Calculated properties

| crystal | symmetry | case | theory | remark | result | observed |
|---|---|---|---|---|---|---|
| Co₂NiAl | R3m, rhombohedral | (112̄0) face, 5.1 Å slab | r2SCAN meta-GGA | - | calculated bandgap 0.00 eV | - |
| NbGaF₆ | P312, trigonal | neutral F vacancy, 24-site supercell | r2SCAN meta-GGA | - | total spin magnetic moment of the cell 0.999 μ_B; maximum spin magnetic moment on a single atom 0.804 μ_B | - |
| Pt₂Pd₂Ni₅ | C2/m, monoclinic | (1 0 0) face, 10.4 Å slab | HSE06 hybrid DFT | doubtful: it includes the strain energy of another functional's geometry | specific surface energy 1.76 J/m² | - |
| BaLa₂ZnO₅ | I4/mcm, tetragonal | - | SG4 | - | calculated largest gap near E_F 3.083 eV; calculated energy gap between occupied and unoccupied states 3.083 eV | optical gap = 4.7 eV (roughly, from a Tauc plot for an indirect gap, at an unstated temperature, by diffuse reflectance, on a powder) |
| La3Rh2In3 | P31m | Hg substituting for In, 1 in 9 | r2SCAN meta-GGA | - | a-axis lattice constant 7.728 Å; lattice parameter c 3.963 Å; average nearest-neighbor distance at the 10-coordinate dopant site 3.286 Å; atomic volume change ΔΩ/Ω_0 -0.321 % | - |
| PdSn₆Bi₂ | P31m, trigonal | substitutional Pb impurity at the Bi site, sublattice concentration 1/6 | optB88-vdW | doubtful: it includes the strain energy of another functional's geometry | substitution energy -0.10 eV | - |
| Ta₃WC₃ | R3m, rhombohedral | (112̄0) face, 6.1 Å slab | r2SCAN meta-GGA | - | vacuum work function 4.08 eV | - |
| TaW2Mo | - | (010) film, about 11 Å thick (on the ordered crystal's own axes), with Ru for the outermost Mo | r2SCAN meta-GGA | - | calculated bandgap 0.00 eV | - |
| ordered Cd₀.₄Hg₀.₄Zn₀.₂S | I4̄m2, tetragonal | (1 0 0) face, 4.0 Å slab | HSEsol | - | calculated minimum direct band gap 2.623 eV | - |
| ordered NaGa₀.₅Al₀.₅O₂ | I4̄, tetragonal | - | DFT (PBEsol) | doubtful | directionally averaged hole effective mass (harmonic mean) 2.860 m_e | - |
| Ir₂Pt | P3̄m1, trigonal | (0001) face, 20.0 Å slab | r2SCAN+SOC | - | specific surface energy 2.67 J/m² | - |
| ordered Ga₀.₂Al₀.₈P₀.₈As₀.₂ | R3m, rhombohedral | - | DFT (PBEsol) | - | a-axis lattice constant 3.892 Å; lattice parameter c 47.68 Å | - |
| Na₄TlI₅ | Immm, orthorhombic | - | r2SCAN+SOC | doubtful | effective mass of electrons 0.68 m_e | - |
| Cs₂InBiI₆ | R3̄, rhombohedral | substitutional Sn impurity at the Bi site, sublattice concentration 1/4 | DFT (PBEsol) | doubtful | substitution energy -0.36 eV | - |
| ordered InP₀.₅As₀.₅ | Cm, monoclinic | substitutional Fe impurity at the In site (site 1 of 8), sublattice concentration 1/16 | DFT (PBEsol) | doubtful: it relaxed to a cell whose proportions differ from the given one's by over 8% | substitution energy 1.64 eV | - |
| CrAl2 | Cmcm | neutral Al vacancy (next to 10 Al and 4 Cr), 48-atom cell | AM05 | - | N(E) within ~0.4 eV of E_F 0.531 states/eV per atom; DOS spin polarization near E_F 0.26 %; total spin magnetic moment of the cell 0.223 μ_B; maximum spin magnetic moment on a single atom 2.192 μ_B | - |